DFT results

Ge₂Si (Imm2)
functional: PBE
volume: 23 Å³ per atom

Co₂NbWO₈ (C2/m)
functional: PBE+U
volume: 13 Å³ per atom

PbMg2Se3 (P-3m1)
functional: r2SCAN
ΔH_f: -1.2 eV atom⁻¹

W₂IrAg (Pmm2), at 6 GPa
functional: PBE
cell length a: 2.764 angstrom
unit-cell parameter b: 4.504 angstrom
cell parameter along the c axis: 4.927 angstrom
volumetric mass density: 18.07 g/cm3
mean NN distance: 2.762 angstrom
min. Ir–1NN distance: 2.764 angstrom

AuNiSe₂ (Amm2)
functional: PBE
remark: doubtful: it relaxed to a cell whose proportions differ from the given one's by over 8%
volume: 22 Å³ per atom

Cs₄PbI₆ (R3̄c)
functional: PET-OMAD-S (machine-learned potential)
volume: 49 Å³ per atom

TaVO₅ (I4mm), on the lattice of TaNbO5
functional: PBEsol
mean NN distance: 1.866 angstrom
⟨d⟩ from the V site to its 5 NNs: 1.857 angstrom

CoMnO2 (R-3m)
functional: rigid-ion Morse (force field)
volume: 10 Å³ per atom

cubic indium monophosphide (F4̄3m), -4.5% biaxial strain in the (001) plane, other dimensions held
functional: GW (G0W0@PBE)
theoretical energy gap: 1.4 eV
measured: unstrained InP (sphalerite, F-43m): band gap 1.35 eV (at Γ)

NbTiSe₂Te₂ (P3m1)
functional: rev-vdW-DF2
volume: 25 Å³ per atom

MgAl2S4, sheet
functional: PBE+D3
theoretical E_g (direct): 2.247 eV

Zr₃HfO₈ (Amm2)
functional: PBEsol
remark: doubtful
hole effective mass (harmonic mean over directions): 1.701 m_0

Al₄P₃As (P4̄m2)
functional: PET-OMat-S+D3(BJ) (machine-learned potential)
softest optical mode frequency at q = 0 (negative if unstable): 88.38 cm⁻¹

BaBiO₂Cl (Cmcm), +2% biaxial strain in the (001) plane
functional: LDA
cell length a: 5.898 angstrom
unit-cell parameter b: 12.80 angstrom
cell parameter along the c axis: 5.581 angstrom
volumetric mass density: 6.521 g/cm3
mean NN distance: 2.478 angstrom
min. O–1NN distance: 2.179 angstrom
measured: BaBiO2Cl (Cmcm): a = 5.88, b = 12.945, c = 5.677 Å (single crystal, single-crystal X-ray diffraction, on the paper's own axes)

Sr₂TiSnO₆ (P4/mmm)
functional: SevenNet-l3i5 (machine-learned potential)
volume: 13 Å³ per atom

ZrTiNbN₃ (I4mm), -0.5% biaxial strain in the (001) plane
functional: PET-OMat-S (machine-learned potential)
volume: 11 Å³ per atom

Cd2ZnS3 (Imm2), at 1.5 GPa
functional: PBE
cell length a: 4.022 angstrom
unit-cell parameter b: 12.14 angstrom
cell parameter along the c axis: 5.750 angstrom
volumetric mass density: 4.573 g/cm3
mean NN distance: 2.411 angstrom
min. Zn–1NN distance: 2.338 angstrom

Sn₆C₅Ge (Cm)
functional: PET-OMat-S (machine-learned potential)
compression modulus: 94 GPa

Ti₃Nb (I4/mmm)
functional: rev-vdW-DF2
ΔH_f: 0.1 eV atom⁻¹

Ti2NiCu (P21/m), +0.75% uniaxial strain along [001]
functional: EAM (force field)
strain energy per atom: 0.175 meV atom⁻¹
applied uniaxial stress (σ > 0 for tension): 0.527 GPa

Ru₃Ir (Pmm2), +1.5% biaxial strain in the (001) plane
functional: PBE
volume: 14 Å³ per atom

Ag₂PbAsI (P3m1), +0.75% biaxial strain in the (0001) plane
functional: MACE-MPA-0 (machine-learned potential)
volume: 30 Å³ per atom

zinc-blende GaN (F-43m)
functional: PBE
ΔH_f: -0.5 eV atom⁻¹
measured: GaN (P63mc): formation enthalpy -160 kJ/mol, or -0.81 eV/atom (298 K, thermochemical tables)

Ni₂In₃ (P3̄m1)
functional: PBE
cell length a: 4.432 angstrom
cell parameter along the c axis: 5.371 angstrom
volumetric mass density: 8.391 g/cm3
mean NN distance: 2.661 angstrom
measured: a = 4.387, c = 5.295 Å (δ', D5_13)

Ta2Si3C5 (P3m1)
functional: rev-vdW-DF2
remark: doubtful: it includes the strain energy of another functional's geometry
ΔH_f: -0.1 eV atom⁻¹

Li₈BaSrB₄O₁₂ (Cmmm)
functional: PBE
ΔH_f: -2.4 eV atom⁻¹

Bi₂ScFeO₆ (R3)
functional: PBEsol
remark: without LO-TO splitting
highest optical phonon frequency at Γ: 633 cm⁻¹

Zn₄TeSSe₂ (P3m1), +1% biaxial strain in the (0001) plane
functional: PET-OMAD-S (machine-learned potential)
volume: 23 Å³ per atom

Ba₂FeSnO₆ (P4/mmm), -1.5% uniaxial strain along [001]
functional: PBE
remark: doubtful
density of states within about 0.2 eV of the Fermi energy: 0.091 states/eV per atom
spin polarization near the Fermi level: 17.17 %

ZnHgBr₄, 2D sheet
functional: HSE06@PBE
E_vac − E_CBM: 4.3 eV

WReSe₄, 2D sheet, +3.6% biaxial strain in its plane
functional: LDA
density of states within about 0.2 eV of the Fermi energy: 0.398 states/eV per atom

HfTiB₂ (Pmc2₁)
functional: PET-MAD-S 1.6 (machine-learned potential)
compression modulus: 162 GPa